Computed values

According to PET-MAD-S 1.6 (machine-learned potential), Mg₂Y₂CuAu₃ (space group I4mm) has an elastic constant C44 of 30.95 GPa, a Poisson's ratio (Hill average) of 0.330, a longitudinal speed of sound in a polycrystal of 3.529 km/s, a transverse speed of sound in a polycrystal of 1.779 km/s and an elastic Debye temperature of 218.6 K.
At the r²SCAN+D3(BJ)-ATM level, CsIrS₂ (space group P3̄m1) shows a static dielectric constant of 10.8.
At the DFT (r2SCAN) level, ScCuSnS₃ (space group Ama2) shows a hole mass (harmonic mean over directions) of 0.498 m_e.
According to hybrid DFT (HSE06), MgIn₂GeO₆ (space group R3̄) has a formation energy of -1.87 eV per atom.
At the DFT (LDA) level, potassium niobate (space group P4mm) shows a volume of 12.4 Å³ per atom. Experimentally, KNbO3 (P4mm) has a volume of 12.98 Å³/atom (diffraction).
According to MACE-MPA-0 (machine-learned potential), TaPt (space group Amm2) (remark: without LO-TO splitting) has a highest zone-center phonon frequency of 135 cm⁻¹.
According to DFT (r2SCAN), Y2InCu3O6 (space group C2/m) (at 4 GPa) has a lowest optical phonon at the zone centre (negative if imaginary) of -27.50 cm⁻¹, a mean electronic relative permittivity of 4.806 and a long-wavelength refractive index (mean over directions) of 2.192.
According to r²SCAN+D3(BJ), Hf3SSe4Te (space group P3m1) (+0.5% uniaxial strain along [11-20]) has a volume of 25.7 Å³ per atom.
At the HSE12s level, Fe2Si (space group P-3m1) (+2.25% shear strain between [0001] and [11-20]) shows a density of states within about 0.2 eV of the Fermi level of 0.300 states/eV per atom, a spin polarisation near the Fermi level of -21.05 %, a largest spin moment on one atom of 3.300 μB, an energy relative to the unstrained cell of -25.32 meV/atom and a shear stress of 0.041 GPa.
According to rev-vdW-DF2, h-BN (space group P63/mmc) (+2.4% biaxial strain in the (0001) plane) (remark: doubtful: two programs disagree under rev-vdW-DF2) has a lattice thermal conductivity along the c axis at 300 K of 10.67 W/(m K). As measured, unstrained BN (hexagonal (α-BN), P63/mmc) has a thermal conductivity of 2.9 W/(m K) (along c).
According to r²SCAN0, Sb₄Se₄BrCl₃ (space group P3m1) has a calculated smallest direct gap of 2.232 eV.
According to PBEsol+DMFT, LaNiO₂ (space group P4/mmm) (-1% equibiaxial strain in (100)) has a largest lasting moment of a d shell in the paramagnet of 0.755 μB and a largest instantaneous moment of a d shell of 1.081 μB.